First-principles data

crystal	symmetry	system	method	remark	result	experimental value
orthorhombic ErCo₃Si₂ (erbium cobalt silicide)	Imma	-	r²SCAN	-	field gradient Vzz (Si) -3.33 ×10²¹ V/m²; field gradient's asymmetry (Si) 0.55	-
orthorhombic SrTa₂N₄ (strontium tantalum nitride)	Cmcm	-	r2SCAN shifted to the HSE06 gap	-	calculated onset above band gap 0.32 eV; onset of direct absorption at 10 per μm 2.37 eV; direct absorption at 589 nm 4.3 per μm; efficiency of an ideal solar cell 0.5 μm thick by direct absorption 23.1 %	-
orthorhombic Rb₂TiBr₅ (rubidium titanium bromide)	Pmmm	-	r2SCAN+U+rVV10	-	hole mass (along a) 7.2 m_e; hole mass (along c) 20 m_e	-
orthorhombic Y-Sn compound Y₂Sn	Pnma	119Sn Mössbauer resonance	r²SCAN	-	isomer shift against CaSnO3 or SnO2 (Sn) 1.74 mm/s; quadrupole splitting (Sn) -0.92 mm/s; field gradient Vzz (Sn) 10.6 ×10²¹ V/m²; field gradient's asymmetry (Sn) 0.53	-
tetragonal AgSrPoF	P4/nmm	-	r2SCAN shifted to the HSE06 gap + SOC	-	refractive index at 589 nm (across c) 2.98; refractive index at 589 nm (along c) 3.04	-
hexagonal Rh-Zn-Ga compound RhZn₂Ga	P6₃/mmc	-	r²SCAN	-	volume 15.1 Å³/atom	-
monoclinic Li₂B₂S₇	C2/c	-	HSE	-	calculated band gap 3.23 eV	-
tetragonal Ca-Au-Ga-Al compound Ca₂AuGa₄Al₃	P-4m2	-	r²SCAN	-	field gradient Vzz (Ca) 0.81 ×10²¹ V/m²; field gradient's asymmetry (Ca) 0.11; quadrupole coupling size (Ca) 0.798 MHz; highest NQR line (Ca) 0.171 MHz	-
tetragonal ordered Cs₀.₅Na₀.₅MgAs	P4mm	-	r2SCAN+rVV10 shifted to the HSE06 gap	-	calculated onset above band gap 0.12 eV; onset of direct absorption at 10 per μm 2.43 eV; direct absorption at 589 nm 5.2 per μm; efficiency of an ideal solar cell 0.5 μm thick by direct absorption 27.6 %	-
Sc3PtZn3Si2	P-62m	-	r²SCAN	-	formation energy -0.81 eV/atom	-
orthorhombic LaPd₅P₂ (lanthanum palladium phosphide)	Immm	-	r²SCAN	-	permittivity at 633 nm (ε1) -0.17; permittivity at 633 nm (ε2) 13	-
tetragonal Sc-Mg-Cu compound ScMg₂Cu	I4/mmm	-	r²SCAN	-	interband ε2 (3 eV) 8.3; interband ε2 (5 eV) 6.4	-
orthorhombic Sc₂Pt₄AlSi (scandium platinum aluminum silicide)	Amm2	-	r²SCAN	-	interband ε2 (0.5 eV) 22; interband ε2 (0.75 eV) 18; interband ε2 (1 eV) 14; interband ε2 (1.25 eV) 12; interband ε2 (1.5 eV) 17; interband ε2 (2 eV) 20	-
hexagonal MgCo₆As₄ (magnesium cobalt arsenide)	P-6m2	-	r²SCAN	-	bulk modulus 155 GPa	-
rhombohedral CeNdN₂ (cerium neodymium nitride)	R-3m	-	r²SCAN	-	interband ε2 (3 eV) 5.4; interband ε2 (5 eV) 3.4	-
monoclinic Sc₂V₂C₃ (scandium vanadium carbide)	C2/m	-	r²SCAN	-	bulk modulus 171 GPa	-
NaCo2TeO6	R3	-	r2SCAN+U shifted to the HSE06 gap	-	onset of direct absorption at 1 per μm 3.94 eV; calculated onset above band gap 0.01 eV; onset of direct absorption at 10 per μm 4.06 eV; direct absorption at 589 nm 0.00 per μm; efficiency of an ideal solar cell 0.5 μm thick by direct absorption 0.0 %	-
orthorhombic LiLa₄NiO₈ (lithium lanthanum nickel oxide)	Cmmm	-	r2SCAN+U	-	mean Bader charge (Li) 0.89 e; mean Bader charge (La) 2.11 e; mean Bader charge (Ni) 1.38 e; mean Bader charge (O) -1.34 e	-
Ba2GaSe4	P21/c	-	r2SCAN+rVV10	-	calculated least direct gap 1.29 eV	band gap 1.63 eV (UV/vis/NIR diffuse reflectance)
hexagonal La-Ni-In compound La₈NiIn₃	P6₃mc	-	r²SCAN	-	states at the Fermi level 0.75 per eV per atom	-
orthorhombic Sc-Ru-Al compound Sc₅RuAl₂	Pbam	-	r²SCAN	-	field gradient Vzz (Ru) -9.20 ×10²¹ V/m²; field gradient's asymmetry (Ru) 0.77; quadrupole coupling size (Ru) 102 MHz; highest NQR line (Ru) 28.1 MHz; field gradient Vzz (Al) 1.89 ×10²¹ V/m²; field gradient's asymmetry (Al) 0.16	-
cubic Cr₂Cu₃CaSb₂O₁₂	Pn-3	-	r2SCAN+U	-	electrons per atom (filled shells, Cu 3d) 9.2; band centre from the valence band top (filled shells, Cu 3d) -3.83 eV; electrons per atom (filled shells, Cr 3d) 4.1; band centre from the valence band top (filled shells, Cr 3d) -2.44 eV; electrons per atom (filled shells, Sb 5s) 0.7; band centre from the valence band top (filled shells, Sb 5s) -9.16 eV	-
Nb6MnSn	Pm-3	-	r²SCAN	-	states at the Fermi level per eV per atom of its element (Nb 4d) 0.99; states at the Fermi level per eV per atom of its element (Mn 3d) 0.50; states at the Fermi level per eV per atom of its element (Sn 5s) 0.023; states at the Fermi level per eV per atom of its element (Sn 5p) 0.14	-
trigonal Ba₅Ta₄O₁₅ (barium tantalum oxide)	P-3m1	-	r²SCAN	-	mean Bader basin volume (Ba) 21.7 Å³; mean Bader basin volume (Ta) 9.3 Å³; mean Bader basin volume (O) 13.3 Å³	-
orthorhombic CuMnSn₂Te₅ (copper manganese tin telluride)	Cmc2₁	-	r2SCAN+rVV10	-	mean Bader basin volume (Cu) 15.4 Å³; mean Bader basin volume (Mn) 12.9 Å³; mean Bader basin volume (Sn) 25.4 Å³; mean Bader basin volume (Te) 34.7 Å³	-
orthorhombic Mn-Pd-Pt compound MnPd₆Pt₅	Cmmm	-	r²SCAN	-	states at Fermi level with spin-orbit coupling 1.32 per eV per atom	-
SrMg2Ni2	I4/mmm	-	r²SCAN	-	field gradient Vzz (Sr) 4.49 ×10²¹ V/m²; field gradient's asymmetry (Sr) 0.00; quadrupole coupling size (Sr) 33.1 MHz; highest NQR line (Sr) 5.51 MHz; field gradient Vzz (Mg) 0.27 ×10²¹ V/m²; field gradient's asymmetry (Mg) 0.00	-
orthorhombic BaBeCl₄ (barium beryllium chloride)	Pnna	-	HSE	-	calculated band gap 6.88 eV	-
hexagonal FeAsO₄	P6₄22	-	r2SCAN+U	-	distance to the next valence band of its spin 0.00 eV	-
orthorhombic NaO₂ (sodium oxide)	Pbca	-	r²SCAN	-	magnetisation 0.31 T	-
rhombohedral Mg-Zn compound Mg₂Zn₁₇	R-3m	-	r²SCAN	-	unscreened plasma energy of free electrons 6.19 eV; least unscreened plasma energy over polarisations 6.00 eV; lowest plasmon 12.04 eV; plasmonic quality −ε1/ε2 at 633 nm 0.83; sunlight absorbed by an opaque piece 20 %; daylight through a 10 nm film 10 %	-
Mg2PtZn6	C2/m	-	r²SCAN	elastically unstable	density 7.40 g/cm³	-